DFT results

r²SCAN gives a (001) slab of Cd$_3$O$_2$Cl$_2$ (space group P2$_1$/c) (film thickness 8.9 Å) an electron affinity of 4.5 eV.
HSE predicts that a Fe atom occupying a Ti lattice site (site 2 of 2) in La$_4$Ti$_3$O$_{12}$ (space group R$\bar{3}$) (1 out of 6) has a theoretical widest gap near the Fermi level of 2.342 eV, a theoretical gap between filled and empty levels of 0.000 eV, a net spin moment of the cell of 4 μB and a largest spin moment on one atom of 3.640 μB. In experiments on undoped La4Ti3O12 (R-3), the band gap is 3.95 eV (powder, diffuse reflectance onset).
HSE predicts that a (001) slab of NbRh (space group Pmma) (film thickness 4.8 Å) has a work function of 4.3 eV.
GGA-PBEsol gives a (100) slab of HCdOF (space group Pmn2$_1$) (film thickness 12.1 Å) a surface energy of 0.7 J/m².
HSE gives an Al atom occupying a Hg lattice site in EuHgSnS$_4$ (space group Ama2) (1 out of 4) a density of states within about 0.4 eV of the Fermi level of 0.026 states/eV per atom, a spin polarisation near the Fermi level of 5.14 %, a net spin moment of the cell of 27 μB and a largest spin moment on one atom of 6.955 μB.
MACE-MPA-0 (machine-learned potential) predicts that ordered LaSe$_{0.75}$S$_{1.25}$ (space group P1) has a formation energy of -1.8 eV per atom.
vdW-DF2 gives Hf2ZrTiS8 (space group P1) a theoretical widest gap near the Fermi level of 0.479 eV and a theoretical gap between filled and empty levels of 0.479 eV.
vdW-DF gives Pd3V2S8 (space group P-3m1) a hole mass (harmonic mean over directions) of 1.279 m_e.
PBEsol+DMFT predicts that a Ga atom occupying a Pb lattice site (site 1 of 2) in Pb$_2$ZrNbO$_6$ (space group R3m) (1 out of 8) has a largest lasting moment of a d shell in the paramagnet of 0.335 μB and a largest instantaneous moment of a d shell of 1.439 μB.
PET-OMat-S (machine-learned potential) gives a neutral Zr-on-Au antisite in ZrAuGa2 (space group P4/mmm) (32-atom cell, from the pure elements) a formation energy of 0.8 eV.
GGA-PBEsol predicts that zinc-blende CdSe (space group F-43m) has a lattice constant a of 6.090 Å, a density of 5.629 g/cm³, a mean distance to the nearest neighbour of 2.637 Å and a mean distance from Se to its 4 nearest neighbours of 2.637 Å. Measurements on it find a = 6.06 Å (zincblende, 300 K) and a density of 5.66 g/cm³ (zinc blende).
r²SCAN+D3(BJ) predicts that a Ge atom occupying an Al lattice site (site 1 of 3) in In$_3$Ga$_2$Al$_3$As$_8$ (space group Cm) (1 out of 9) has a theoretical widest gap near the Fermi level of 0.806 eV and a theoretical gap between filled and empty levels of 0.000 eV.
r²SCAN+rVV10 predicts that a neutral B vacancy in NbPtB (space group Cmcm) (30-atom cell, from the pure elements) (remark: doubtful: it includes the strain energy of another functional's geometry) has a formation energy of 2.5 eV.
r²SCAN+SOC gives a (010) slab of ordered Si$_{0.5}$Ge$_{0.25}$Sn$_{0.25}$ (space group Fmm2) (4.8 Å thick hydrogen-passivated film) (remark: doubtful: it includes the strain energy of another functional's geometry) a surface energy relative to the bulk and H2 molecules of 0.298 J/m².
HSE03 predicts that a (10$\bar{1}$0) slab of IrRhPd (space group P$\bar{3}$m1) (film thickness 9.4 Å) has a theoretical band gap of 0.0 eV.
HSE predicts that GdTe$_2$ (space group P4/nmm) has a largest spin moment on one atom of 6.888 μB.